- Co2Ag2Al3 (space group Cm): SCAN average DOS within approximately ±0.2 eV of the Fermi level 0.440 states/eV per atom
- SnGe₃O₈ (space group C222): WC (remark: doubtful: it includes the strain energy of another functional's geometry) enthalpy of mixing ΔH_mix from the I41/amd end members SnO₂ and GeO₂ 35.59 meV per atom
- Bi₂Sb₂S₃Te₃ (space group Cm): PBE+D3(BJ) enthalpy of formation -0.26 eV atom⁻¹
- SiC₂ (silicon dicarbide) (space group P3̄m1), (112̄0) face, 8.7 Å thick: non-SCC DFTB (tight binding) E_surf 1.82 J/m²
- Th8Cd3Cu (space group P422): r2SCAN+SOC (remark: doubtful: it includes the strain energy of another functional's geometry) enthalpy of mixing ΔH_mix from the I4/mcm end members Th₂Cu and Th₂Cd 19.46 meV per atom
- wurtzite SiGe (space group P63mc), (10-10) surface, 13.6 Å film, hydrogen-capped: HSE06@PBE valence band maximum below the vacuum level 4.69 eV
- GeSb2STe3 (space group R3m): PET-OMat-S (machine-learned potential) (remark: doubtful: it includes the strain energy of another functional's geometry) enthalpy of formation -0.11 eV atom⁻¹
- cobalt nickel silicide CoNi₄Si₁₀ (space group Immm): DFT-PBE enthalpy of formation -0.40 eV atom⁻¹
- Hg₂AsI(112̄0) (space group R3m), 9.0 Å thick: DFT (LDA) electron affinity χ 4.11 eV
- NaBH4 (space group P42/nmc), neutral Na vacancy, 24-atom cell, from the pure elements: AM05 (remark: doubtful: it includes the strain energy of another functional's geometry) E_f 4.19 eV
- YNbO₄ (yttrium niobate) (space group P2₁), (100) face, 5.1 Å thick: rSCAN (remark: doubtful: it includes the strain energy of another functional's geometry) E_surf 1.14 J/m²
- Sc-Au compound ScAu₃ (space group P6₃/mmc): DFT-PBE cell parameter a 5.976 Å, length of lattice vector c 4.787 Å, ρ_calc 14.27 g cm⁻³, mean distance to the closest neighbouring atom 2.949 Å, shortest interatomic distance d_min 2.949 Å
- Co (space group Fm-3m): EAM (force field) average volume per atom 11.2 Å3/atom [experiment: volume = 11.17 Å³/atom (diffraction)]
- ZnO (zinc oxide) (space group F4̄3m): HSE06@PBE computed lowest direct bandgap 2.339 eV [experiment: band gap = 3.27 eV (zinc blende)]
- GaAlAsSb (space group R3m), neutral As antisite on the Ga site, biaxially strained by +0.8% in the (0001) plane (ordered-cell indices), supercell of 28 atoms, chemical potentials of the pure elements: DFT-r2SCAN (remark: doubtful) E_f 1.72 eV
- V6Ni16Si7 (space group Fm-3m), Zn substituting for Si (site 2 of 2), 1 in 7: DFT-PBE energy of substitution 2.17 eV
- SnSi₂C₃(100) (space group Imm2), 6.5 Å thick: DFT-PBE valence band maximum below the vacuum level 5.13 eV
- palladium nickel silicide PdNiSi₂ (space group Pmc2₁), substitutional Li impurity at the Pd site, 12.5% Li doping: DFT (LDA) average DOS within approximately ±0.4 eV of the Fermi level 0.286 states/eV per atom
- CdI2-type hafnium disulfide, two-dimensional crystal, layer number N = 1: MACE-MPA-0+D3(BJ) (machine-learned potential) cleavage energy 0.38 J/m²
- In3As2Sb (space group Imm2), (100) surface, 6.7 Å film: PET-OMAD-S (machine-learned potential) E_surf 0.49 J/m²
- gallium aluminum phosphide Ga₄AlP₅ (space group Imm2): DFT-PBE enthalpy of formation -0.46 eV atom⁻¹
- GaAl₃SbAs₃ (space group Amm2): DFT-PBEsol average volume per atom 24.4 Å3/atom
- Ag₂AlGaAs₂I₂ (space group C2): PBEsol+D3 computed band gap 0.70 eV
- GaSb (gallium antimonide), (110) face, 10.8 Å thick: DFT-PBEsol E_surf 0.57 J/m²
- lead tin chloride PbSnCl₆ (space group C2): HSE06@PBE computed band gap 3.35 eV
- HfSiO₄ (hafnium silicate) (space group I4₁/amd), (110) face, 7.0 Å thick: DFT-PBE electron affinity χ 3.61 eV
- HfTiO₄ (hafnium titanate) (space group P2₁/m), substitutional N impurity at the O site (next to 1 Ti), site fraction 1/32: DFT-HSE06 computed energy of the lowest unoccupied state relative to the highest occupied state 2.417 eV, net magnetic moment of the simulation cell (spin only) 1 μ_B, maximum local spin moment 0.555 μ_B
- tetragonal tungsten(VI) oxide (space group P4/ncc), substitutional Nb impurity at the W site, site fraction 1/8: DFT-PBEsol (remark: doubtful) net magnetic moment of the simulation cell (spin only) 0.496 μ_B, maximum local spin moment 0.048 μ_B
- strontium palladium arsenide SrPd₂As₂ (space group I4/mmm), (100) face, 4.4 Å thick: DFT-PBEsol work function φ 3.86 eV
- CrGaS₂Br₂ (space group Pmm2): DFT-PBE (remark: doubtful) CBM effective mass 0.31 m_e
- cubic zirconium nitride(001), 6.8 Å thick: DFT-PBEsol (remark: doubtful) work function φ 2.24 eV [experiment: ZrN (Fm-3m): work function = 3.9 eV]
- Mo (molybdenum), (111) face, 3.6 Å thick: spline MEAM (force field) E_surf 3.22 J/m² [experiment: Mo (Im-3m): mean surface energy = 1.96 J/m² (solid-vapor, at the melting point)]